Within r²SCAN, Zn4SeS3 (space group R3m, no. 160) is found to have a volume of 20.3 Å³ per atom.

Within r²SCAN, Sc5ZrN4 (space group C2/m, no. 12) is found to have a volume of 14.1 Å³ per atom.

Within r²SCAN, Ba2CuScO4 (space group P4/mmm) is found to have a volume of 17.0 Å³ per atom.

Ni2ZrGe (space group P21/c, no. 14) was studied in r²SCAN, where its volume equals 14.3 Å³ per atom.

Sr4OS3 (space group Pmn21, no. 31) was studied in r²SCAN, where its volume equals 30.2 Å³ per atom.

In experiments on NiSi (Pnma), the volume is 12.15 Å³/atom (diffraction). Within r²SCAN, B20 nickel monosilicide (space group P213, no. 198) is found to have a volume of 11.1 Å³ per atom.

Within r²SCAN, FeCo2Ge3 (space group Cmmm, no. 65) is found to have a volume of 14.1 Å³ per atom.

FeAsTe (space group P21/c) was studied in r²SCAN, where its volume equals 17.9 Å³ per atom.

Within r2SCAN+rVV10, MgZn2S3 (space group Cmc21, no. 36) is found to have a volume of 20.4 Å³ per atom.

Within r²SCAN, MgRu2Si (space group Cmcm, no. 63) is found to have a volume of 14.2 Å³ per atom.

Within r²SCAN, ilmenite-type CuVO3 (space group R-3, no. 148) is found to have a volume of 9.9 Å³ per atom.

ZrIn3 (space group I4/mmm, no. 139) was studied in r²SCAN, where its volume equals 22.4 Å³ per atom.

In the lab, GeTe (Fm-3m) shows a volume of 26.81 Å³/atom (diffraction). alpha-germanium(II) telluride (space group R3m, no. 160) was studied in r2SCAN+D4, where its volume equals 28.0 Å³ per atom.

BaTe3 (barium tritelluride) (space group P-421m, no. 113) was studied in r2SCAN+rVV10, where its volume equals 35.0 Å³ per atom.

Experimentally, WIr (Pmma) has a volume of 14.78 Å³/atom (diffraction). Within r²SCAN, B19 WIr is found to have a volume of 14.9 Å³ per atom.

Within r²SCAN, MgNi4Ga3 (space group R-3m, no. 166) is found to have a volume of 12.3 Å³ per atom.

Within r²SCAN, Ti4GeN3 (space group P63/mmc, no. 194) is found to have a volume of 11.1 Å³ per atom.

Within r2SCAN+rVV10, AlGeSe (space group R-3m, no. 166) is found to have a volume of 24.2 Å³ per atom.

PrPd2As2 (space group I4/mmm, no. 139) was studied in GGA-PBEsol, where its volume equals 18.8 Å³ per atom.

BiGeTe3 (space group R-3, no. 148) was studied in r2SCAN+D4, where its volume equals 34.4 Å³ per atom.

FeCoB2 (space group Pmc21, no. 26) was studied in r²SCAN, where its volume equals 7.8 Å³ per atom.

SiTe (silicon monotelluride) (space group R3m, no. 160) was studied in r2SCAN+rVV10, where its volume equals 24.7 Å³ per atom.

Cr4Al (space group I4/m, no. 87) (spin-unpolarized) was studied in r²SCAN, where its volume equals 11.8 Å³ per atom.

Within r²SCAN, Y6CN2 (space group C2/m, no. 12) is found to have a volume of 21.9 Å³ per atom.